Calculated properties

With DFT-PBEsol, we obtain for C₂CuO₆Sb (space group R3̄) (external pressure of 3 GPa) a mean atomic volume of 10.7 Å³ per atom. Calculations on ordered GaP₀.₅As₀.₂₅Sb₀.₂₅ (space group P4̄2m) with DFT-HSE06 yield a calculated energy band gap of 0.80 eV. With DFT-PBEsol, we obtain for TiTaW2 (space group P4/mmm) a lowest zone-center optical phonon frequency (negative if imaginary) of 115.8 1/cm. With MACE-MPA-0+D3(BJ) (machine-learned potential), we obtain for ordered ZnSn₀.₅Ge₀.₅O₃ (space group R3) (remark: without LO-TO splitting) a top zone-centre optical mode of 685 1/cm. Calculations on CdO₃Ti (space group Imma) with PBEsol+U yield a conduction-band effective mass of 0.44 m₀. With DFT-PBEsol, we obtain for CaF2-type AuIn₂ a mean atomic volume of 23.1 Å³ per atom. Experimentally, it has a volume of 22.91 Å³/atom (diffraction). With DFT-PBEsol, we obtain for Al₂CoNi (space group P4/mmm) (external pressure of 4.5 GPa) a calculated energy band gap of 0.00 eV. Calculations on Zn2SeTe (space group R3m) with DFT-r2SCAN yield a calculated smallest direct gap of 1.082 eV. Experiment gives ZnSe0.5Te0.5 (alloy, F-43m) a band gap of 2.3 eV. Calculations on AuO₂ (space group Fd3̄m) with DFT-PBE yield a ρ of 7.571 g/cm3, a mean nearest-neighbour distance of 2.122 Å, an a of 9.297 Å and a mean distance d_avg of the 6 nearest atoms from the Au site of 2.122 Å. With r2SCAN+rVV10, we obtain for hexagonal GeSb₄Te₇ (space group P3̄m1) a ρ of 6.314 g/cm3, a mean nearest-neighbour distance of 3.010 Å, an a of 4.275 Å, a c of 24.14 Å and a mean distance d_avg of the 6 nearest atoms from the Sb site of 3.087 Å. When it is measured, the density is 6.503 g/cm³ (trigonal, calculated from lattice parameters) and a = 4.25, c = 23.852 Å (trigonal). Calculations on CdSeSnTe (space group R3m) with DFT-r2SCAN (remark: doubtful: it includes the strain energy of another functional's geometry) yield a formation energy per atom of -0.40 eV per atom. With DFT (LDA), we obtain for IPW (space group P6̄m2) (remark: doubtful: it includes the strain energy of another functional's geometry) a formation energy per atom of 0.14 eV per atom.